DFT results

r2SCAN meta-GGA gives Pt₄Y₅ (Pnma, #62) a volume of 23 Å³ per atom.
r2SCAN meta-GGA gives H-LaBO₃ (P2₁/m, #11) a volume of 13 Å³ per atom. In experiments on LaBO3 (P21/m), the volume is 12.86 Å³/atom (diffraction).